Calculations on a substitutional mercury impurity at the zinc site in ordered Mg₁.₅Zn₀.₅ScAu (No. 115) (1 out of 4) with MS-B86bl yield a density of states within about 0.4 eV of the Fermi level of 0.478 states/eV per atom.

With HSE06 hybrid DFT, we obtain for the (10-10) surface of Sc2Fe3Si (P63/mmc) (4.2 Å film) a calculated band gap of 0.00 eV.

With DFT (PBEsol), we obtain for ZrYN₂ (No. 123) an elastic Debye temperature of 680.1 K.

With HSE06 hybrid DFT, we obtain for a substitutional tantalum impurity at the indium site in NaCl-type InAs (1 out of 16) a density of states within about 0.4 eV of the Fermi level of 0.375 states/eV per atom.

With HSE06 hybrid DFT, we obtain for double perovskite WNiCa₂O₆ (010) (11.0 Å thick) a mean distance to the nearest neighbour of 1.955 Å, a distance between the film's outermost nuclei of 10.45 Å and a shortest distance between two atoms of 1.790 Å.

Calculations on Cd substituting for Hg (next to 1 S and 3 Se) in Hg3SSe2 (Cm) (1 in 18) with r2SCAN meta-GGA yield a lattice constant a of 7.455 Å, a lattice constant b of 12.93 Å, a lattice constant c of 7.055 Å, a mean distance from the doped site to its 4 nearest neighbours of 2.633 Å and a change in volume per atom of -0.118 %.

Calculations on ScKO₂ (No. 194) with r2SCAN meta-GGA yield a volume of 13.6 Å³/atom.

Calculations on orthorhombic antiperovskite Ba₃GeO (100) (15.1 Å thick) with SOGGA (remark: doubtful: the gap is so narrow that the bands may be crossed or inverted) yield a calculated smallest direct gap of 0.108 eV. As measured, Ba3GeO (Pnma) has an optical gap of 0.58 eV (at an unstated temperature, by diffuse reflectance, on a polycrystal).

With vdW-DF2, we obtain for SrCsSbBr₆ (11-20) (No. 149) (11.4 Å thick) (remark: doubtful: it includes the strain energy of another functional's geometry) a surface energy of 0.22 J/m2.

With PET-OMat-S (machine-learned potential), we obtain for Y4Cd4Al3Ga (Imm2) (remark: doubtful: the cell and its end members may not have kept one structure) an energy of mixing from YCdAl and YCdGa in the P63/mmc structure of -0.555 meV/atom.

Calculations on the (100) surface of AgNbSe3 (Cmcm) (6.9 Å film) with DFT (PBEsol) yield an ionization energy of 5.37 eV.

With DFT-LDA, we obtain for Zn₄Sc₃Si₂ (10-10) (No. 189) (16.7 Å thick) a work function of 3.20 eV.